Simulation summary

PBE gives BaP2N4 (P-31m) a volume of 13.5 Å³ per atom.
r2SCAN gives U$_{9}$B$_{2}$N$_{9}$ (Cmmm) a formation energy of -1.41 eV per atom.
r2SCAN+U+rVV10 predicts that MoICl6 (C2/m) has a density of 3.31 g/cm³ and an energy above competing phases of 138 meV/atom.
HSE06 gives Rb2PdS6 (I4/m) a calculated band gap of 2.18 eV.
PBE gives WNiB (Pnma) a density of 13.45 g/cm³, an energy above competing phases of 20 meV/atom, a cohesive energy of 6.83 eV/atom and a states at Fermi level of 0.59 per eV per atom.
PBEsol gives La4Gd2Pb2C (I4/mmm) a largest atomic moment of 6.86 μB, a magnetisation of 0.00 T, a size of the spin polarisation at Fermi level of 0.0 % and a lead of parallel spins over the best other order of -18 meV per magnetic atom.
r2SCAN gives Rb$_{3}$K$_{2}$I$_{5}$ (C2/m) a formation energy of -1.68 eV per atom.
HSE06 predicts that defect chalcopyrite ZnIn$_{2}$Se$_{4}$ has a calculated band gap of 1.96 eV. As measured, ZnIn2Se4 (I-4) has a band gap of 1.82 eV.
PBE gives BaCaTiO$_{4}$ (C2/m) a density of 4.23 g/cm³ and a cohesive energy of 6.06 eV/atom.
HSE06 predicts that tetragonal double perovskite Ba$_{2}$HoTaO$_{6}$ has a density of 7.97 g/cm³ and an energy above competing phases of -67 meV/atom.
r2SCAN predicts that double perovskite Sr$_{2}$ZnOsO$_{6}$ has a density of 7.09 g/cm³, an energy above competing phases of -4 meV/atom, a cohesive energy of 5.18 eV/atom and a states at Fermi level of 0.42 per eV per atom.
r2SCAN predicts that Cr$_{3}$F$_{8}$ (P2) has a magnetic moment of 0.36 μB per atom.